DFT results

Crystal	Symmetry	System	measured	Method	Remark	Result
Cu<sub>2</sub>GaAlSe<sub>4</sub>	Aem2	-	-	PET-OMAD-S (machine-learned potential)	without LO-TO splitting	maximum zone-center phonon frequency (no LO-TO splitting) 378 cm-1
HfZr<sub>3</sub>Mo<sub>2</sub>Si<sub>4</sub>	Amm2	-	-	r²SCAN	-	D(E) averaged from about 0.4 eV below to about 0.4 eV above E<sub>F</sub> 0.357 states/eV per atom
TeS2	P63/mmc	-	-	r²SCAN	-	theoretical energy gap 0.52 eV
bismuth selenobromide	P2<sub>1</sub>/m	-	BiSeBr (Pnma): smallest direct gap = 1.54 eV (film, room-temperature photoluminescence peak)	rev-vdW-DF2	-	theoretical minimum direct energy gap 1.364 eV
tetragonal scheelite BVO	-	-	BiVO4 (Pbcn): volume = 13.44 Å³/atom (diffraction)	CHGNet 0.3.0 (machine-learned potential)	-	atomic volume 13.2 Å3/atom
HfZr<sub>3</sub>Ni<sub>2</sub>Ge<sub>2</sub>Si<sub>2</sub>	Cm	at 10 GPa	-	r2SCAN+rVV10	-	D(E) averaged from about 0.2 eV below to about 0.2 eV above E<sub>F</sub> 0.526 states/eV per atom
NiAs-type aluminum arsenide	-	-2% biaxial strain in the (0001) plane	-	HSE	doubtful	strain energy per atom 7.956 meV/atom
hydrogen chloride	Fm-3m	at 1.5 GPa	-	r2SCAN-L	-	D(E) averaged from about 0.2 eV below to about 0.2 eV above E<sub>F</sub> 0.313 states/eV per atom; average Fermi velocity 2.884 10⁵ m/s
TaCu6Al5	Cmmm	+1.6% biaxial strain in the (001) plane	-	GGA-PBEsol	-	D(E) averaged from about 0.4 eV below to about 0.4 eV above E<sub>F</sub> 0.403 states/eV per atom; strain energy per atom 1.592 meV/atom; average of the two in-plane principal stresses (tension taken as positive) 0.868 GPa
Bi<sub>8</sub>TeSe<sub>3</sub>O<sub>2</sub>	Pm	-	-	rev-vdW-DF2	-	D(E) averaged from about 0.4 eV below to about 0.4 eV above E<sub>F</sub> 0.256 states/eV per atom
C<sub>18</sub>H<sub>4</sub>Cl<sub>4</sub>As<sub>4</sub>S<sub>4</sub>	P-1	-	-	r2SCAN+D3(BJ)	-	heat of formation 0.14 eV atom⁻¹
Lu<sub>3</sub>ScSb<sub>4</sub>	Pm-3m	+3% uniaxial strain along [111]	-	r2SCAN+rVV10	-	atomic volume 27.4 Å3/atom
Zr<sub>3</sub>TiSb<sub>2</sub>As<sub>2</sub>	P-6m2	-	-	GGA-PBEsol	-	heat of formation -0.98 eV atom⁻¹
LaCoAl6	P4/mmm	on the lattice of LaCoGa6	-	r²SCAN	-	D(E) averaged from about 0.2 eV below to about 0.2 eV above E<sub>F</sub> 0.387 states/eV per atom; G<sub>VRH</sub> 59.19 GPa; Young's modulus E in the Hill approximation 149.4 GPa; elastic stiffness coefficient c<sub>11</sub> 187.0 GPa; elastic stiffness coefficient c<sub>12</sub> 45.12 GPa; elastic stiffness coefficient c<sub>13</sub> 68.76 GPa
HfTiSnS6	Cm	-	-	r2SCAN+D3(BJ)	-	calculated density 4.586 g/cc; average nearest-neighbour interatomic distance 2.469 Å; cell length a 13.31 Å; lattice parameter b 3.563 Å; c-axis length 8.490 Å; ∠(a, c) of the conventional cell 104.9 deg
Hf4GaO8	F-43m	-0.5% biaxial strain in the (001) plane	-	r²SCAN	-	atomic volume 14.9 Å3/atom
Zn2CuGaSe4	Pmm2	-	-	r²SCAN	-	reflectance R at λ = 589 nm 26.89 %; refractive index at 589 nm 3.079; extinction coefficient at 589 nm 0.454; refractive index at 193 nm 2.229; extinction coefficient at 193 nm 2.373
Cu<sub>2</sub>ZnGa<sub>2</sub>S<sub>5</sub>	Cm	-1.2% biaxial strain in the (010) plane	-	r²SCAN	-	longest Ga bond length in the first coordination shell 2.328 Å; strain component in the direction normal to (010) 0.902 %
C<sub>6</sub>H<sub>16</sub>Cu<sub>2</sub>N<sub>2</sub>O<sub>12</sub>	P-1	at 0.5 GPa	-	DFT-LDA	-	theoretical energy gap 0.49 eV
Rn	Im-3m	-	-	HSE06+D3	-	atomic volume 76.9 Å3/atom
Y4BSeS2	P2/m	-	-	GGA-PBEsol	-	theoretical energy gap 0.00 eV
RuMo<sub>3</sub>	P2<sub>1</sub>/m	-	-	PET-OMat-S (machine-learned potential)	-	heat of formation 0.22 eV atom⁻¹
TiAu<sub>4</sub>	I4/m	-	-	EAM (force field)	-	atomic volume 17.4 Å3/atom
Pb<sub>2</sub>CdTe<sub>3</sub>	I4/mmm	-	-	GGA-PBEsol	-	atomic volume 31.4 Å3/atom
CsMg<sub>3</sub>ZnPAs<sub>2</sub>	Pmm2	-	-	r²SCAN	-	reciprocal of the direction-averaged inverse hole effective mass 0.469 m₀; median photon energy of the optical transitions 4.414 eV
ZrFeS<sub>2</sub>	Pmma	-	-	r²SCAN	not the ground state	atomic volume 16.7 Å3/atom
Cs<sub>2</sub>LiInCl<sub>6</sub>	Fm-3m	-	-	PET-OMAD-S (machine-learned potential)	-	longitudinal sound speed in the polycrystalline material 3.275 km/s; polycrystalline transverse sound velocity 1.836 km/s; Debye temperature from elastic constants 203.5 K
plutonium monosilicide	Pnma	-	volume = 21.85 Å³/atom (diffraction)	MACE-MPA-0 (machine-learned potential)	-	atomic volume 21.9 Å3/atom
GaAl<sub>5</sub>SbAs<sub>5</sub>	Pmm2	+3% shear strain between [100] and [010]	-	GGA-PBEsol	-	theoretical minimum direct energy gap 0.891 eV
dicobalt carbide	Pnnm	-	-	r²SCAN	-	longest C bond length in the first coordination shell 1.888 Å
ScSiGeTaO<sub>8</sub>	I-4m2	+2.4% biaxial strain in the (001) plane	-	r2SCAN+rVV10	-	theoretical energy gap 4.12 eV
C<sub>13</sub>H<sub>6</sub>S<sub>12</sub>	P-1	at 0.5 GPa	-	HSE06+D3	-	cell length a 6.431 Å; lattice parameter b 9.052 Å; c-axis length 17.34 Å; calculated density 1.940 g/cc; average nearest-neighbour interatomic distance 1.421 Å; shortest S–neighbor distance in the first coordination shell 1.727 Å